First-principles data

- SnCdGe2Sb4 (Cm): DFT-PBEsol density of states within about 0.2 eV of the Fermi level 0.402 states/eV per atom
- Fe₃MnB₄ (No. 6): PET-OMat-S (machine-learned potential) (remark: without LO-TO splitting) highest zone-center phonon frequency 756 cm-1
- SnMnN₂ (No. 156): DFT (r2SCAN) density of states within about 0.2 eV of the Fermi level 0.243 states/eV per atom, mean Fermi velocity 4.700 10⁵ m/s, spin polarisation near the Fermi level 43.89 %, largest spin moment on one atom 2.980 μB
- ZnGeN₂ (No. 160), -0.8% equibiaxial strain in (0001): DFT-PBEsol volume 11 Å³/atom; vs experiment: unstrained ZnGeN2 (Pna21): volume = 11.40 Å³/atom (diffraction)
- Zn₄TeSe₂S (No. 111): DFT-PBEsol bulk modulus 64 GPa
- RuWN₂ (No. 194): PET-MAD-S 1.6 (machine-learned potential) formation energy 0.0 eV/atom
- Co₇Fe (No. 25): MACE-MPA-0 (machine-learned potential) (remark: without LO-TO splitting) highest zone-center phonon frequency 229 cm-1
- MoCrN₂ (No. 25), -0.5% equibiaxial strain in (001): SevenNet-0 (machine-learned potential) volume 9 Å³/atom
- Pd₂Se₃S (No. 4): TPSS (remark: doubtful: it includes the strain energy of another functional's geometry) formation energy -0.2 eV/atom
- AlIn₃Sc₂N₆ (No. 6): DFT-PBEsol calculated band gap 1.7 eV
- L12 In₃Y: DFT-PBE density of states within about 0.2 eV of the Fermi level 0.450 states/eV per atom, mean Fermi velocity 7.370 10⁵ m/s, shear modulus (Hill average) 25.38 GPa, Young's modulus (Hill average) 65.86 GPa, elastic constant C11 85.52 GPa, elastic constant C12 38.58 GPa
- PbCs₂GeBr₆ (No. 123): DFT-PBEsol density 4.626 g/cm³, mean distance to the nearest neighbour 3.033 Å, lattice constant a 5.703 Å, lattice constant c 22.62 Å, mean distance from the Pb site to its 6 nearest neighbours 2.887 Å
- Cs2RbAgF6 (Fm-3m): WC volume 21 Å³/atom
- ReNbS₂Te₂ (No. 31): r2SCAN+D3(BJ) lattice constant a 3.359 Å, lattice constant b 6.063 Å, lattice constant c 13.11 Å, density 7.445 g/cm³, mean distance to the nearest neighbour 2.526 Å, shortest distance from Nb to its first shell of neighbours 2.414 Å
- Pb2SSe (R-3m), +3% biaxial strain in the (11-20) plane: DFT-PBE energy relative to the unstrained cell 13.79 meV/atom, mean in-plane stress, positive in tension 2.498 GPa
- InCe₂O₂ (No. 139): SevenNet-0 (machine-learned potential) lowest optical phonon at the zone centre (negative if imaginary) 83.38 cm⁻¹